Computed values

Compound & Space group & Theory & Result & experiment \\
\hline
InCrI$_{6}$ & C2, no. 5 & r2SCAN+U+rVV10 & intralayer electron effective mass 7.1 m₀; electron effective mass m$_{n}$* (density of states) 9.0 m₀; effective density of states in the conduction band at 300 K 6.8e+20 cm⁻³; energy separation to the next conduction band of the same spin 0.01 eV; effective mass of holes 1.5 m₀; in-plane effective mass of holes 1.9 m₀ & - \\
C5H5CoN7O2 & P21/c & r2SCAN+rVV10 & intralayer electron effective mass 6.0 m₀; electron effective mass m$_{n}$* (density of states) 6.5 m₀; effective density of states in the conduction band at 300 K 4.1e+20 cm⁻³; energy separation to the next conduction band of the same spin 0.00 eV; separation between E$_{c}$↑ and E$_{c}$↓ 0.42 eV; effective mass of holes 22 m₀ & - \\
Be$_{4}$(P$_{2}$S$_{6}$)$_{3}$ & C2/m, no. 12 & r2SCAN+rVV10 & intralayer electron effective mass 0.94 m₀; electron effective mass m$_{n}$* (density of states) 2.1 m₀; effective density of states in the conduction band at 300 K 7.4e+19 cm⁻³; spacing of the two lowest CBs 0.17 eV; effective mass of holes 1.9 m₀; in-plane effective mass of holes 1.4 m₀ & - \\
Pb2WF8 & P-1 & r2SCAN+U+rVV10 & intralayer electron effective mass 43 m₀; electron effective mass m$_{n}$* (density of states) 20 m₀; effective density of states in the conduction band at 300 K 2.2e+21 cm⁻³; energy separation to the next conduction band of the same spin 0.96 eV; effective mass of holes 28 m₀; in-plane effective mass of holes 31 m₀ & - \\
CrPSe$_{3}$S & C2/m, no. 12 & r2SCAN+rVV10 & intralayer electron effective mass 0.65 m₀; electron effective mass m$_{n}$* (density of states) 0.92 m₀; effective density of states in the conduction band at 300 K 2.2e+19 cm⁻³; energy separation to the next conduction band of the same spin 0.07 eV; effective mass of holes 1.2 m₀; in-plane effective mass of holes 0.80 m₀ & - \\
V2Te3 & C2/m & r2SCAN+rVV10 & intralayer electron effective mass 3.0 m₀; electron effective mass m$_{n}$* (density of states) 8.7 m₀; effective density of states in the conduction band at 300 K 6.4e+20 cm⁻³; energy separation to the next conduction band of the same spin 0.11 eV; effective mass of holes 0.59 m₀; in-plane effective mass of holes 0.43 m₀ & - \\
AcI$_{2}$Br & Cmcm, no. 63 & r2SCAN+rVV10 & intralayer electron effective mass 1.0 m₀; electron effective mass m$_{n}$* (density of states) 0.98 m₀; effective density of states in the conduction band at 300 K 2.4e+19 cm⁻³; spacing of the two lowest CBs 0.21 eV; effective mass of holes 0.95 m₀; in-plane effective mass of holes 0.69 m₀ & - \\
C$_{2}$H$_{5}$BrN$_{6}$PbS & P2$_{1}$/c, no. 14 & r2SCAN+rVV10 & intralayer electron effective mass 2.5 m₀; electron effective mass m$_{n}$* (density of states) 4.1 m₀; effective density of states in the conduction band at 300 K 2.1e+20 cm⁻³; spacing of the two lowest CBs 0.00 eV; effective mass of holes 5.7 m₀; in-plane effective mass of holes 4.3 m₀ & - \\
PuVCl$_{5}$ & P2$_{1}$/m, no. 11 & r2SCAN+U+rVV10 & intralayer electron effective mass 20 m₀; electron effective mass m$_{n}$* (density of states) 17 m₀; effective density of states in the conduction band at 300 K 1.8e+21 cm⁻³; energy separation to the next conduction band of the same spin 0.00 eV; effective mass of holes 9.2 m₀; in-plane effective mass of holes 6.2 m₀ & - \\
AlPoCl & Pnnm, no. 58 & r2SCAN+rVV10 & intralayer electron effective mass 0.22 m₀; electron effective mass m$_{n}$* (density of states) 0.35 m₀; effective density of states in the conduction band at 300 K 5.1e+18 cm⁻³; spacing of the two lowest CBs 0.05 eV; effective mass of holes 0.42 m₀; in-plane effective mass of holes 0.29 m₀ & - \\
CdIn$_{2}$Br$_{2}$Cl$_{2}$ & C2/m, no. 12 & r2SCAN+rVV10 & intralayer electron effective mass 0.52 m₀; electron effective mass m$_{n}$* (density of states) 0.85 m₀; effective density of states in the conduction band at 300 K 2e+19 cm⁻³; spacing of the two lowest CBs 1.00 eV; effective mass of holes 1.5 m₀; in-plane effective mass of holes 2.1 m₀ & - \\
GeS & Imm2, no. 44 & r2SCAN+rVV10 & intralayer electron effective mass 0.57 m₀; electron effective mass m$_{n}$* (density of states) 0.40 m₀; effective density of states in the conduction band at 300 K 6.3e+18 cm⁻³; spacing of the two lowest CBs 2.18 eV; effective mass of holes 0.59 m₀; in-plane effective mass of holes 0.62 m₀ & GeS (orthorhombic layered, Pnma): hole mass 1.59 m_e (along b, 77 K, ARPES) \\
Hg2RuBr8 & P-1 & r2SCAN+rVV10 & intralayer electron effective mass 4.3 m₀; electron effective mass m$_{n}$* (density of states) 4.9 m₀; effective density of states in the conduction band at 300 K 2.7e+20 cm⁻³; energy separation to the next conduction band of the same spin 0.28 eV; effective mass of holes 15 m₀; in-plane effective mass of holes 15 m₀ & - \\
InAsS$_{3}$ & Cmc2$_{1}$, no. 36 & r2SCAN+rVV10 & intralayer electron effective mass 0.32 m₀; electron effective mass m$_{n}$* (density of states) 0.77 m₀; effective density of states in the conduction band at 300 K 1.7e+19 cm⁻³; spacing of the two lowest CBs 0.24 eV; effective mass of holes 0.73 m₀; in-plane effective mass of holes 0.50 m₀ & - \\
LuBr2Cl & C2/m & r2SCAN+rVV10 & intralayer electron effective mass 1.1 m₀; electron effective mass m$_{n}$* (density of states) 2.5 m₀; effective density of states in the conduction band at 300 K 9.8e+19 cm⁻³; spacing of the two lowest CBs 0.09 eV; effective mass of holes 1.6 m₀; in-plane effective mass of holes 2.0 m₀ & - \\
NbOI$_{2}$ & C2, no. 5 & r2SCAN+rVV10 & intralayer electron effective mass 0.59 m₀; electron effective mass m$_{n}$* (density of states) 2.1 m₀; effective density of states in the conduction band at 300 K 7.5e+19 cm⁻³; spacing of the two lowest CBs 0.24 eV; effective mass of holes 2.5 m₀; in-plane effective mass of holes 2.2 m₀ & - \\
Mg$_{3}$(TeO$_{3}$)$_{2}$Cl$_{2}$ & C2/m, no. 12 & r2SCAN+rVV10 & intralayer electron effective mass 0.85 m₀; electron effective mass m$_{n}$* (density of states) 1.5 m₀; effective density of states in the conduction band at 300 K 4.5e+19 cm⁻³; spacing of the two lowest CBs 0.81 eV; effective mass of holes 3.0 m₀; in-plane effective mass of holes 4.6 m₀ & - \\
TlNbOBr$_{4}$ & C2, no. 5 & r2SCAN+rVV10 & intralayer electron effective mass 0.70 m₀; electron effective mass m$_{n}$* (density of states) 2.9 m₀; effective density of states in the conduction band at 300 K 1.3e+20 cm⁻³; spacing of the two lowest CBs 2.04 eV; effective mass of holes 0.69 m₀; in-plane effective mass of holes 0.55 m₀ & - \\
TlHg$_{2}$PdBr$_{8}$ & P-1, no. 2 & r2SCAN+rVV10 & intralayer electron effective mass 2.1 m₀; electron effective mass m$_{n}$* (density of states) 6.5 m₀; effective density of states in the conduction band at 300 K 4.1e+20 cm⁻³; energy separation to the next conduction band of the same spin 0.66 eV; effective mass of holes 3.8 m₀; in-plane effective mass of holes 3.3 m₀ & - \\
AgAlP$_{2}$S$_{6}$ & C2, no. 5 & r2SCAN+rVV10 & intralayer electron effective mass 0.36 m₀; electron effective mass m$_{n}$* (density of states) 0.46 m₀; effective density of states in the conduction band at 300 K 7.8e+18 cm⁻³; spacing of the two lowest CBs 1.04 eV; effective mass of holes 0.94 m₀; in-plane effective mass of holes 0.77 m₀ & - \\
struvite-type RbMgAsO$_{4}$·6H$_{2}$O & - & r2SCAN+rVV10 & intralayer electron effective mass 0.51 m₀; electron effective mass m$_{n}$* (density of states) 0.51 m₀; effective density of states in the conduction band at 300 K 9.1e+18 cm⁻³; spacing of the two lowest CBs 0.98 eV; effective mass of holes 18 m₀; DOS effective mass m*$_{DOS}$ (holes) 16 m₀ & - \\
Ge$_{4}$SiS$_{6}$ & Cc, no. 9 & r2SCAN+rVV10 & intralayer electron effective mass 0.98 m₀; electron effective mass m$_{n}$* (density of states) 2.3 m₀; effective density of states in the conduction band at 300 K 9e+19 cm⁻³; spacing of the two lowest CBs 0.08 eV; effective mass of holes 1.6 m₀; in-plane effective mass of holes 1.8 m₀ & - \\
AlVCl$_{6}$ & C2/c, no. 15 & r2SCAN+U+rVV10 & intralayer electron effective mass 12 m₀; electron effective mass m$_{n}$* (density of states) 12 m₀; effective density of states in the conduction band at 300 K 9.8e+20 cm⁻³; energy separation to the next conduction band of the same spin 0.00 eV; effective mass of holes 11 m₀; in-plane effective mass of holes 8.3 m₀ & - \\
BaPbI$_{4}$ & C2/m, no. 12 & r2SCAN+rVV10 & intralayer electron effective mass 0.39 m₀; electron effective mass m$_{n}$* (density of states) 0.70 m₀; effective density of states in the conduction band at 300 K 1.5e+19 cm⁻³; spacing of the two lowest CBs 0.83 eV; effective mass of holes 1.4 m₀; in-plane effective mass of holes 1.3 m₀ & - \\
C$_{14}$H$_{9}$CuNO$_{5}$ & P2$_{1}$, no. 4 & r2SCAN+rVV10 & intralayer electron effective mass 24 m₀; electron effective mass m$_{n}$* (density of states) 7.3 m₀; effective density of states in the conduction band at 300 K 5e+20 cm⁻³; energy separation to the next conduction band of the same spin 0.00 eV; separation between E$_{c}$↑ and E$_{c}$↓ 0.46 eV; DOS effective mass m*$_{DOS}$ (holes) 14 m₀ & - \\
monoclinic I2 S2 U1 & C2/m & r2SCAN+rVV10 & intralayer electron effective mass 17 m₀; electron effective mass m$_{n}$* (density of states) 11 m₀; effective density of states in the conduction band at 300 K 9e+20 cm⁻³; energy separation to the next conduction band of the same spin 0.00 eV; effective mass of holes 45 m₀; in-plane effective mass of holes 46 m₀ & - \\
TlPbO$_{2}$Br & P2$_{1}$/m, no. 11 & r2SCAN+rVV10 & intralayer electron effective mass 1.9 m₀; electron effective mass m$_{n}$* (density of states) 1.7 m₀; effective density of states in the conduction band at 300 K 5.6e+19 cm⁻³; spacing of the two lowest CBs 0.82 eV; effective mass of holes 2.2 m₀; in-plane effective mass of holes 1.7 m₀ & - \\
C$_{5}$H$_{3}$ClCuNS & P2$_{1}$/c, no. 14 & r2SCAN+rVV10 & intralayer electron effective mass 4.2 m₀; electron effective mass m$_{n}$* (density of states) 7.9 m₀; effective density of states in the conduction band at 300 K 5.6e+20 cm⁻³; spacing of the two lowest CBs 0.00 eV; effective mass of holes 6.1 m₀; in-plane effective mass of holes 4.1 m₀ & - \\
LiMnBr$_{4}$ & P-1, no. 2 & r2SCAN+U+rVV10 & intralayer electron effective mass 1.9 m₀; electron effective mass m$_{n}$* (density of states) 6.7 m₀; effective density of states in the conduction band at 300 K 4.4e+20 cm⁻³; energy separation to the next conduction band of the same spin 2.70 eV; effective mass of holes 1.8 m₀; in-plane effective mass of holes 1.9 m₀ & - \\
CaCrO$_{2}$I & C2/m, no. 12 & r2SCAN+U & intralayer electron effective mass 1.3 m₀; electron effective mass m$_{n}$* (density of states) 4.9 m₀; effective density of states in the conduction band at 300 K 2.7e+20 cm⁻³; energy separation to the next conduction band of the same spin 0.47 eV; effective mass of holes 3.6 m₀; in-plane effective mass of holes 2.4 m₀ & - \\
Sr(OH)Br·4H$_{2}$O & P-1, no. 2 & r2SCAN+rVV10 & intralayer electron effective mass 0.44 m₀; electron effective mass m$_{n}$* (density of states) 0.47 m₀; effective density of states in the conduction band at 300 K 8.1e+18 cm⁻³; spacing of the two lowest CBs 2.06 eV; effective mass of holes 4.6 m₀; in-plane effective mass of holes 3.1 m₀ & - \\
SrMgI4 & P2/m & r2SCAN+rVV10 & intralayer electron effective mass 0.33 m₀; electron effective mass m$_{n}$* (density of states) 0.41 m₀; effective density of states in the conduction band at 300 K 6.6e+18 cm⁻³; spacing of the two lowest CBs 0.73 eV; effective mass of holes 0.96 m₀; in-plane effective mass of holes 2.5 m₀ & - \\